Calculations on ThMn12-type Be12Ti with rVV10 yield a lattice constant a of 7.309 Å and a lattice constant c of 4.124 Å. Measurements on it find a = 7.35, c = 4.19 Å (powder diffraction).
With AM05, we obtain for CsIO3 (space group R3m) a lattice constant a of 6.649 Å and a lattice constant c of 8.260 Å. When CsIO3 (R3m) is measured, a = 6.605, c = 8.087 Å (296 K, diffraction).
With LAK, we obtain for As3Rh (space group Im-3, #204) a volume of 20 Å³/atom. Measurements on it find a volume of 18.86 Å³/atom (diffraction).
Calculations on CsO8Te3Y (space group R-3, #148) with optB86b-vdW yield a lattice constant a of 7.332 Å and a lattice constant c of 28.979 Å. As measured, CsO8Te3Y (R-3) has a = 7.377, c = 28.933 Å (298 K, diffraction).
With HSE06, corrected for spin-orbit coupling, we obtain for S4TaTl3 (space group I-43m, #217) a calculated band gap of 2.8 eV. As measured, it has an optical gap of 2.6 eV (optical transmittance edge).
Calculations on BaHgS2 (space group Pmc21) with BEEF-vdW yield a volume of 30 Å³/atom. Measurements on it find a volume of 27.86 Å³/atom (296 K, diffraction).
With HSE06, we obtain for B6Eu (space group Pm-3m, #221) a volume of 10 Å³/atom. In experiments on it, the volume is 10.51 Å³/atom (diffraction).
Calculations on S4Sc2Zn thiospinel with LAK yield a calculated band gap of 1.3 eV. Experimentally, it has a band gap of 2.1 eV (spinel).